formula; symmetry; case; expt.; method; remark; result
SnSiO4; P2; -; -; DFT-PBE; -; electron effective mass 0.48 m₀
CoCu2; I4/mmm; -1% biaxial strain in the (110) plane; -; WC; -; "density of states N(E) averaged over approximately EF ± 0.2 eV 0.821 states/eV per atom; Fermi-surface average of vF 3.538 10⁵ m/s; spin polarisation of the electronic states near the Fermi level -60.94 %; largest on-site spin moment 1.594 Bohr magnetons"
GaIn2AlO6; R3; -; -; DFT-PBEsol; -; "harmonic average of the effective mass of holes over crystal directions 1.891 m₀; polycrystalline shear modulus in the Voigt-Reuss-Hill approximation 82.49 GPa; Hill Young's modulus EH 216.7 GPa; c11 337.6 GPa; c12 157.4 GPa"
SnSi2; P6/mmm, #191; -; -; PET-OMAD-S (machine-learned potential); -; ΔE relative to P-3m1 157.0 meV per atom
CuHFCl; R3m; -1% biaxial strain in the (0001) plane; -; PET-MAD-S 1.6+D3(BJ) (machine-learned potential); -; average volume per atom 16.7 A^3/atom
vacancy-ordered double perovskite Rb2TeBr6; -; -; bulk modulus 15.25 GPa (powder, synchrotron X-ray diffraction to 6.8 GPa); MACE-MPA-0 (machine-learned potential); -; K0 9 GPa
CaLi9Co2; P6/mmm; -; -; DFT (LDA); doubtful: it includes the strain energy of another functional's geometry; ΔHf 0.28 eV per atom
PbSrNb2O6; P4/mmm; on the lattice of BaSrNb2O6; -; DFT-r2SCAN; -; density of states N(E) averaged over approximately EF ± 0.2 eV 0.312 states/eV per atom
GeSe2; I-42d, #122; -; -; DFT-PBE; without LO-TO splitting; top zone-centre optical mode 284 cm⁻¹
TiS2; P42/nmc; at 8 GPa; -; DFT-PBEsol; doubtful; density of states N(E) averaged over approximately EF ± 0.2 eV 0.108 states/eV per atom
PbBiSbTe4; I-4m2, #119; under 2 GPa; -; DFT-r2SCAN; -; (V − V0)/V0 -4.516 %
K3Mn2FeF9; P63/mmc, #194; -; -; PBE+U; -; "cell parameter a 6.073 Å; cell parameter along the c axis 14.81 Å"
EuZn3; Fm-3m, #225; -; -; DFT-PBEsol; -; "ρ 7.956 g/cm3; mean nearest-neighbour (NN) spacing 2.868 Å; cell parameter a 6.624 Å; average distance from the Zn site to its 8 nearest neighbors 2.868 Å"
AuGaSSe; -; ultrathin sheet; -; PW91; -; density of states N(E) averaged over approximately EF ± 0.2 eV 0.637 states/eV per atom
4H-SiC; P63mc; +3% biaxial strain in the (0001) plane; unstrained SiC (R3m): volume 10.36 Å³/atom (diffraction); MACE-MPA-0 (machine-learned potential); -; average volume per atom 11.2 A^3/atom
InGaAlAs3; Imm2; -; -; MS2; -; harmonic average of the effective mass of holes over crystal directions 0.149 m₀
MgZn3O4; Amm2; -2% uniaxial strain along [010]; -; WC; -; "ΔE vs. the undeformed cell 1.343 meV per atom; uniaxial tensile stress (negative in compression) -1.895 GPa"
W4C3Si5; Cm, #8; -; -; PET-MAD-S 1.6 (machine-learned potential); -; min. optical phonon freq. at Γ (imag. as negative) -196.4 cm⁻¹
CdZnSSe; P3m1, #156; -; -; DFT (LDA); -; harmonic average of the effective mass of holes over crystal directions 0.221 m₀
SbF3; Fm-3m; -; SbF3 (Ama2): volume 16.76 Å³/atom (diffraction); WC; -; average volume per atom 11.1 A^3/atom
CoInCu; P3m1, #156; -; -; MACE-MPA-0 (machine-learned potential); -; "c44 37.08 GPa; highest zone-center phonon frequency of the computed cell 217.0 cm⁻¹"
HfZrO4; I41/a, #88; -; -; DFT-PBE; doubtful: it includes the strain energy of another functional's geometry; ΔHf -3.46 eV per atom
wurtzite ZnTe; P63mc; -; ZnTe (P63mc): band gap 2.3 eV (nanostructure, micro-photoluminescence of single nanowires at room temperature); revPBE; -; calculated band-gap energy 1.46 eV
YInSc2O6; R32; at 16 GPa; -; PET-OMat-S (machine-learned potential); -; average volume per atom 11.6 A^3/atom
Sc2GaN3; Immm, #71; -; -; DFT-PBEsol; -; maximum first-shell Ga–neighbour separation r_max 2.233 Å
NbMoO5; Amm2, #38; +2% (010) biaxial strain, out-of-plane dimension fixed; -; PET-OMat-S (machine-learned potential); -; "ΔE vs. the undeformed cell 14.37 meV per atom; half-trace of the in-plane stress tensor (compression negative) 7.799 GPa"
TiNbAlC; P-6m2; +1.6% biaxial strain in the (0001) plane; -; PET-OMAD-S (machine-learned potential); -; average volume per atom 14.2 A^3/atom
As2TaNb3Ge4Sb2; I4mm, #107; -; -; SevenNet-l3i5 (machine-learned potential); without LO-TO splitting; top zone-centre optical mode 299 cm⁻¹
PdNi3Si4; Pm; -; -; DFT-PBEsol; -; density of states N(E) averaged over approximately EF ± 0.2 eV 0.260 states/eV per atom
WMoS4; P-6m2; +3.6% uniaxial strain along [0001]; -; PBE+D3(BJ); -; average volume per atom 17.9 A^3/atom
GeO2; Pa-3, #205; under 6 GPa; -; rigid-ion Morse (force field); -; min. optical phonon freq. at Γ (imag. as negative) 183.2 cm⁻¹
Hf2CoNiSi2; R3m, #160; +1% [0001] uniaxial strain, lateral dimensions fixed; -; DFT-PBEsol; -; "density of states N(E) averaged over approximately EF ± 0.2 eV 1.225 states/eV per atom; spin polarisation of the electronic states near the Fermi level -20.28 %; largest on-site spin moment 0.306 Bohr magnetons; ΔE vs. the undeformed cell 0.878 meV per atom; uniaxial tensile stress (negative in compression) 2.303 GPa"